We ran MACE-MPA-0 (machine-learned potential) on ZrRuGe<sub>2</sub>Si<sub>2</sub> (C2) (uniaxial strain ∥ [010]: -3%) and found that its volume is 15.5 Å³/atom. When Ba<sub>2</sub>TiNbO<sub>6</sub> (P4/mmm) (-1% equibiaxial strain in (001)) is calculated with optB88-vdW, the volume is 13.3 Å³/atom. We ran PET-OMAD-S (machine-learned potential) on AuAl3 (Fm-3m) and found that its volume is 16.7 Å³/atom. We ran DFT (PBEsol) on HfGe<sub>2</sub>SiO<sub>8</sub> (Pmmm) (uniaxial strain ∥ [001]: +1.5%) and found that its volume is 10.0 Å³/atom. We ran r2SCAN meta-GGA on ilmenite MgSnO<sub>3</sub> and found that its volume is 11.3 Å³/atom. We ran vdW-DF-cx on WSeTe (P63mc) and found that its volume is 22.7 Å³/atom. When Sc<sub>2</sub>YAl<sub>3</sub>O<sub>9</sub> (Cmmm) (at a pressure of 4 GPa) is calculated with SevenNet-0 (machine-learned potential), the volume is 9.9 Å³/atom. Experimentally, unstrained ZnGeAs2 (I-42d) has a volume of 22.40 Å³/atom (diffraction). We ran r2SCAN meta-GGA on chalcopyrite ZnGeAs<sub>2</sub> (uniaxial strain ∥ [001]: +1.5%) and found that its volume is 22.6 Å³/atom. When In<sub>2</sub>B<sub>2</sub>P<sub>3</sub>As (Pmm2) (-1.5% equibiaxial strain in (100)) is calculated with DFT (PBEsol), the volume is 17.8 Å³/atom. We ran DFT-LDA on Ba<sub>2</sub>TiSnO<sub>6</sub> (P4/mmm) and found that its volume is 13.1 Å³/atom. We ran MACE-MPA-0 (machine-learned potential) on CsCl-type TiCo and found that its volume is 13.3 Å³/atom. We ran DFT (PBEsol) on Zr<sub>4</sub>CN<sub>3</sub> (R-3m) (+2.4% equibiaxial strain in (0001)) and found that its volume is 12.4 Å³/atom.